| crystal | space group | system | theory | remark | volume [Å³/atom] | measured |
|---|---|---|---|---|---|---|
| monoclinic Ag2Br4Ca | C2/m | - | GGA-PBEsol | - | 28.8 | - |
| hexagonal CCuNTe | P6_3mc | - | r²SCAN | - | 23.3 | - |
| monoclinic Al3Ba3Ge2SiZn6 | C2 | - | PET-OMat-S (machine-learned potential) | - | 22.2 | - |
| tetragonal Au4Ta7Ti | I4mm | - | HSE | - | 17.6 | - |
| triclinic C16H10HgN4O2 | P-1 | at 4 GPa | rVV10 | - | 8.9 | C16H10HgN4O2 (P-1) at ambient pressure: volume 10.44 Å³/atom (85 K, diffraction) |
| rhombohedral PdPt3Se8 | R-3 | +2.4% equibiaxial strain in (0001) | GFN1-xTB (tight binding) | - | 20.1 | - |
| orthorhombic Au4Cu3Ru | Pmmm | - | r²SCAN | - | 14.9 | - |
| orthorhombic Co2Cr | Cmcm | +2% equibiaxial strain in (001) | HSE | - | 10.3 | - |
| monoclinic FeGaI6 | Cm | at 2 GPa | r²SCAN+D3(BJ) | - | 36.1 | - |
| tetragonal Be2CdHgS4 | I-42m | - | HSE | - | 19.4 | - |
| tetragonal Ru2V3 | P4/mmm | - | SevenNet-0 (machine-learned potential) | - | 13.6 | - |
| orthorhombic Nb4Ta5 | Fmmm | uniaxial strain ∥ [010]: -2.25% | GGA-PBEsol | - | 17.5 | - |
| tetragonal Mo2NbRe4Ta | P-4m2 | - | PET-OMat-S (machine-learned potential) | - | 15.9 | - |
| trigonal Fe2O9RuSr3 | P-3m1 | +1% equibiaxial strain in (11-20) | PET-OMat-S (machine-learned potential) | - | 12.6 | - |
| trigonal S8TiVZr2 | P-3m1 | - | DFT-LDA | - | 18.6 | - |
| α-nickel(II) molybdate | - | +0.8% equibiaxial strain in (001) | HSE | - | 12.4 | - |
| CO2 | Cc | - | TPSS | - | 8.1 | CO2 (Pa-3): volume 14.82 Å³/atom (150 K, diffraction) |
| orthorhombic AuBiCs2 | Cmcm | +1.5% equibiaxial strain in (001) | HSE | - | 46.0 | - |
| trigonal AuCo5Sn6 | P-3m1 | - | DFT-LDA | doubtful | 16.9 | - |
| monoclinic C4H7BrINO2 | Cc | - | GGA-PBEsol | - | 14.2 | - |
| monoclinic Co4Ni5Pt | C2/m | - | SevenNet-0 (machine-learned potential) | - | 11.4 | - |
| romarchite (tin(II) oxide) | - | - | HSE06+D3(BJ) | - | 16.5 | volume 17.46 Å³/atom (diffraction) |
| monoclinic Rb2Se5Si2 | C2/c | -2.4% equibiaxial strain in (001) | r²SCAN | - | 31.9 | - |
| In3P2As | P-4m2 | P-4m2 order with 22% unlike pairs | HSE | - | 26.6 | - |